First-principles data

r²SCAN gives Tl_Zn in indium gallium zinc oxide in R3m (1 out of 4) an a of 3.335 Å, a lattice constant c of 26.39 Å, a mean dopant–neighbour distance over the 4 closest atoms of 2.219 Å and a lattice volume change on a per-atom basis of 3.949 %.
r²SCAN gives S_O (site 1 of 3) in lanthanum fluoride molybdate in C2/m (1 out of 16) an a of 9.783 Å, a lattice constant b of 7.645 Å, a lattice constant c of 7.359 Å, an average nearest-neighbor distance at the doped site of 2.158 Å and a lattice volume change on a per-atom basis of 1.603 %.
r²SCAN predicts that Ge₉Si₂Sn₃ in P1 has an a of 4.119 Å, a lattice constant b of 5.830 Å and a lattice constant c of 14.88 Å.
r²SCAN gives Pd_Co in CoCu₂Ni₂ in P3̄m1 (1 out of 7) an a of 2.492 Å, a lattice constant c of 10.27 Å, a mean dopant–neighbour distance over the 12 closest atoms of 2.533 Å and a lattice volume change on a per-atom basis of 1.288 %.
r²SCAN predicts that Ge substituting for B (site 5 of 5) in MgB7 in Imma (1 in 56) has an a of 6.012 Å, a lattice constant b of 10.55 Å, a lattice constant c of 8.135 Å, a mean dopant–neighbour distance over the 6 closest atoms of 2.034 Å and a lattice volume change on a per-atom basis of 2.484 %.
r²SCAN predicts that RhScZn₄ in F4̄3m has an a of 7.007 Å.
In experiments on TiS (P-6m2), a = 3.287, c = 3.21 Å (powder). In experiments on TiS (hexagonal, P63/mmc), the density is 4.46 g/cm³ (theoretical density). r²SCAN predicts that titanium monosulphide in P6̄m2 has an a of 3.267 Å, a lattice constant c of 3.216 Å, a crystallographic density Dx of 4.465 g/cc, a mean nearest-neighbour (NN) spacing of 2.478 Å and an average distance from Ti to its 6 nearest neighbors of 2.478 Å.
r2SCAN+rVV10 predicts that Y_Nb in 1T-niobium(IV) selenide in P3̄m1 (1 out of 9) has an a of 3.563 Å, a lattice constant c of 6.234 Å, a mean dopant–neighbour distance over the 6 closest atoms of 2.755 Å and a lattice volume change on a per-atom basis of 3.534 %.
r²SCAN gives Ru_Ti (site 2 of 3) in dititanium trisulfide in R3̄ (1 out of 12) an a of 5.934 Å, a lattice constant c of 17.29 Å, a mean dopant–neighbour distance over the 6 closest atoms of 2.429 Å and a lattice volume change on a per-atom basis of -0.528 %.
r²SCAN predicts that Hf substituting for Y (8-fold site) in Y3TaO7 in Cmcm (1 in 12) has an a of 7.366 Å, a lattice constant b of 10.48 Å, a lattice constant c of 7.411 Å, a mean dopant–neighbour distance over the 8 closest atoms of 2.308 Å and a lattice volume change on a per-atom basis of -1.367 %.
GGA-PBEsol gives a (110) film of DyS (about 8 Å thick) (remark: not the ground state) an a of 3.893 Å, a lattice constant b of 5.505 Å, a mean nearest-neighbour (NN) spacing of 2.691 Å and a vertical distance between the top and bottom atoms of 5.941 Å.
GGA-PBEsol gives Fe₂Mn₂NiPd in Amm2 (remark: doubtful) an a of 3.581 Å, a lattice constant b of 3.570 Å, a lattice constant c of 10.74 Å, a crystallographic density Dx of 9.352 g/cc, a mean nearest-neighbour (NN) spacing of 2.450 Å and an average distance from Pd to its 12 nearest neighbors of 2.560 Å.
HSE predicts that Rb₂SSb₂Se₃ in P1 has an a of 6.851 Å, a lattice constant b of 7.001 Å and a lattice constant c of 7.154 Å.
r²SCAN gives Fe substituting for Ge in Hf2Ge in I4/mcm (1 in 8) an a of 6.553 Å, a lattice constant c of 5.330 Å, a mean dopant–neighbour distance over the 10 closest atoms of 2.722 Å and a lattice volume change on a per-atom basis of -0.601 %.
Experiment gives CeCuOS (P4/nmm) a = 3.923, c = 8.348 Å (diffraction). GGA-PBEsol gives CeCuOS in P4/nmm an a of 3.837 Å, a lattice constant c of 8.327 Å, a crystallographic density Dx of 6.821 g/cc, a mean nearest-neighbour (NN) spacing of 2.339 Å and an average distance from S to its 4 nearest neighbors of 2.375 Å.
r²SCAN predicts that In2GaAlAs4 in Amm2 has an a of 4.156 Å, a lattice constant b of 8.310 Å, a lattice constant c of 11.82 Å, a crystallographic density Dx of 5.095 g/cc, a mean nearest-neighbour (NN) spacing of 2.515 Å and an average distance from In to its 4 nearest neighbors of 2.622 Å.
r²SCAN gives RuCuAl6 in P2/m an a of 5.460 Å, a lattice constant b of 2.865 Å and a lattice constant c of 8.049 Å.
r²SCAN gives LiZn2GaSe4 in I-42m an a of 5.736 Å and a lattice constant c of 11.14 Å.
r²SCAN predicts that Tl_Pb in AuNaPbSe₂ in P1̄ (1 out of 6) has an a of 4.900 Å, a lattice constant b of 7.306 Å, a lattice constant c of 7.854 Å, a mean dopant–neighbour distance over the 6 closest atoms of 3.208 Å and a lattice volume change on a per-atom basis of -0.236 %.
r²SCAN predicts that Zn_Ti in α-titanium (1 out of 36) has an a of 2.927 Å, a lattice constant c of 4.633 Å, a mean dopant–neighbour distance over the 12 closest atoms of 2.871 Å and a lattice volume change on a per-atom basis of -0.690 %.
r²SCAN predicts that Fe_Rh in CrRh₃ in Pm3̄m (1 out of 24) (remark: doubtful) has an a of 3.786 Å, a mean dopant–neighbour distance over the 12 closest atoms of 2.681 Å and a lattice volume change on a per-atom basis of 0.026 %.
r²SCAN predicts that Cu_Zn (6-fold site) in NiO₄Zn₂ in Imma (1 out of 8) has an a of 5.717 Å, a lattice constant b of 5.743 Å, a lattice constant c of 8.573 Å, a mean dopant–neighbour distance over the 6 closest atoms of 2.006 Å and a lattice volume change on a per-atom basis of -0.500 %.
r2SCAN+D3(BJ) gives HfS₄Ti in C2/m an a of 13.07 Å, a lattice constant b of 3.519 Å, a lattice constant c of 6.092 Å, a crystallographic density Dx of 4.754 g/cc, a mean nearest-neighbour (NN) spacing of 2.451 Å and an average distance from Hf to its 6 nearest neighbors of 2.514 Å.
r²SCAN predicts that In_Si in Rh₃Si in I4/mcm (1 out of 8) has an a of 5.185 Å, a lattice constant c of 8.093 Å, a mean dopant–neighbour distance over the 8 closest atoms of 2.664 Å and a lattice volume change on a per-atom basis of 2.028 %.
r²SCAN predicts that Hg_Al in Al₂Ti in I4/mmm (1 out of 18) has an a of 2.880 Å, a lattice constant c of 11.70 Å, a mean dopant–neighbour distance over the 12 closest atoms of 2.884 Å and a lattice volume change on a per-atom basis of 1.693 %.
rVV10 predicts that P_S (1-fold site) in Bi₂OS₂ in P4/nmm (x_P = 5%) has an a of 4.008 Å, a lattice constant c of 14.21 Å, an average nearest-neighbor distance at the doped site of 2.601 Å and a lattice volume change on a per-atom basis of 0.340 %.
r²SCAN predicts that Cu_Mg in CaMgO₈S₂ in P3̄m1 (1 out of 6) has an a of 5.087 Å, a lattice constant c of 6.620 Å, a mean dopant–neighbour distance over the 6 closest atoms of 2.067 Å and a lattice volume change on a per-atom basis of 0.106 %.
HSE gives Cd₂MgTe₄Zn in Amm2 an a of 4.542 Å, a lattice constant b of 9.106 Å, a lattice constant c of 12.86 Å, a crystallographic density Dx of 5.152 g/cc, a mean nearest-neighbour (NN) spacing of 2.741 Å and an average distance from Mg to its 4 nearest neighbors of 2.775 Å.
r²SCAN predicts that CdPb₃S₅Sn in Cm has an a of 7.148 Å, a lattice constant b of 4.127 Å and a lattice constant c of 17.04 Å.
GGA-PBEsol predicts that a (001) thin film of HfMo₂Nb₆ (~9 Å thick, indexed on the ordered crystal's axes) has an a of 3.239 Å, a lattice constant b of 10.40 Å, a mean nearest-neighbour (NN) spacing of 2.676 Å and a vertical distance between the top and bottom atoms of 7.785 Å.
HSE predicts that I_Cl in BaClO₃V in Pnma (1 out of 8) has an a of 10.64 Å, a lattice constant b of 5.277 Å, a lattice constant c of 7.505 Å, a mean dopant–neighbour distance over the 6 closest atoms of 3.291 Å and a lattice volume change on a per-atom basis of 2.134 %.
r²SCAN gives tantalum digermanide in P3₂12 an a of 4.970 Å and a lattice constant c of 6.746 Å.